* half-Heusler CuMgSb: r²SCAN+rVV10 rigidity modulus 45 GPa, E 113 GPa
* BiIn₂ in P6₃/mmc, no. 194: r²SCAN+rVV10 rigidity modulus 11 GPa, E 32 GPa
* GaLiO₂ in Pna2₁, no. 33: r²SCAN+rVV10 m*_DOS,e 0.41 mₑ, hole density-of-states effective mass 2.38 mₑ, smallest vertical gap to the next band up among states near the conduction band edge 3.17 eV, electron effective mass in the lightest direction 0.41 mₑ, heaviest principal electron mass 0.44 mₑ, splitting between the spin-up and spin-down conduction band minima 0.00 eV
* BaTe₃ in P4̄2₁m, no. 113: the study of doping limits (r²SCAN, against HSE06's band edges) n-type doping limit below the CBM 0.335 eV, p-type Fermi level limit above Ev -0.01 eV
* MoPt₇N₁₆ in R3̄, no. 148: hybrid DFT (HSE06) calculated Eg 0.00 eV
* Sc₆La₁₇BaO₃₆ in P1, no. 1, (11̄0) surface plane: DFT (r2SCAN) surface energy γ 0.99 J/m^2
* GaNi₁₅Mn₄ in P4/mmm, no. 123, N at an interstitial site: DFT (r2SCAN) binding energy (BE) of one additional N atom -0.34 eV, effective volume of one added nitrogen atom 7.0 Å³, change in total cell magnetisation on addition of one nitrogen atom -1.15 μB
* Rb3ScV2O8 in P-3m1: DFT (r2SCAN) rigidity modulus 30 GPa, E 76 GPa
* Ti₂ZrO₆ in P1, no. 1: hybrid DFT (HSE06) enthalpy of formation -3.29 eV per atom
* Ca2ZnGe2 in C2/m: DFT (r2SCAN) compression modulus 56 GPa
* SrAl12 in I4/mmm: DFT (r2SCAN) enthalpy of formation -0.05 eV per atom
* Cs2HgPtBr6 in I4/mmm: r²SCAN+rVV10 rigidity modulus 9 GPa, E 24 GPa
* SnIn₂₄Si₂₃O₇₂ in P312, no. 149: DFT (r2SCAN) ρ_calc 4.79 g/cm3, energy relative to the most stable decomposition products 90 meV/atom, cohesive energy Ec 5.44 eV per atom
* CdPd3O4 in Pm-3n: DFT (r2SCAN) compression modulus 193 GPa
* Co₅TiSc₄ in P4/mmm, no. 123, no spin: r²SCAN+rVV10 ρ_calc 6.05 g/cm3, cohesive energy Ec 4.91 eV per atom, Fermi-level density of states 0.661 per eV per atom
* inverse trirutile Cr2WO6 in P42/mnm: hybrid DFT (HSE06) calculated smallest direct band-gap energy Eg,dir 3.08 eV, calculated band-gap energy (incl. SOC) 2.82 eV
* Ag₂GeSe₂S in Cmc2₁, no. 36: HSE06+D3 volume 23.4 Å³/atom
* Fe7Si4O16 in P1: r²SCAN+U enthalpy of formation -2.23 eV per atom
* Mn₄ThCaGe₄ in Cmmm, no. 65, (201) surface plane: DFT (r2SCAN) vacuum work function 3.77 eV
* CoAsS in P2₁3, no. 198: hybrid DFT (HSE06) calculated smallest direct band-gap energy Eg,dir 2.09 eV, calculated band-gap energy (incl. SOC) 1.72 eV [measured: CoAsS (cobaltite, Pca21): band gap = 0.6 eV (298 K)]
* Cu8Hg3IrSi4Te8Se8 in C2: r²SCAN+rVV10 ρ_calc 6.55 g/cm3, energy relative to the most stable decomposition products 119 meV/atom, cohesive energy Ec 3.41 eV per atom, Fermi-level density of states 0.13 per eV per atom
* PtAgO₂ in P2/m, no. 10: hybrid DFT (HSE06) minimum vertical separation between the two lowest conduction bands near the CBM (HSE06, up to 5 eV) 1.44 eV
* ZnNiY in P6̄2m, no. 189: DFT (r2SCAN) mean energy for a set of vacant lattice sites 0.97 eV
* Zr₅N₂ in C2/c, no. 15, (201̄) surface plane: RPBE ΔE_ads of undissociated H₂O at the RPBE level -0.71 eV
* ZrCrAgS₄ in Imma, no. 74: hybrid DFT (HSE06) calculated smallest direct band-gap energy Eg,dir 1.41 eV
* CoFeMn₂ in F4̄3m, no. 216, (110) surface plane: DFT (r2SCAN) (remark: on (110), nearest to Fe) energy barrier for dissociating gaseous H₂ on the surface (r²SCAN) 0.033 eV
* half-Heusler SnAuSc in F4̄3m, no. 216: DFT (r2SCAN) enthalpy of formation -0.85 eV per atom
* LiV15C8 in Cm: DFT (r2SCAN) magnetization M 0.00 μ_B/atom
* PtFe₁₅Rb₁₆F₄₈ in Fmmm, no. 69: r²SCAN+U maximum atomic magnetic moment μ_max 3.46 μB, saturation magnetic polarisation Js 0.02 T
* alpha-GaN: DFT (r2SCAN) compression modulus 197 GPa [measured: bulk modulus = 202.4 GPa (experimental value quoted from Tsuchiya et al.)]
* TaZr₇N₈ in Fm3̄m, no. 225: DFT (r2SCAN) rigidity modulus 160 GPa, E 402 GPa
* davemaoite (CaSiO₃) in Pm3̄m, no. 221: DD-r²SCANH calculated Eg 7.55 eV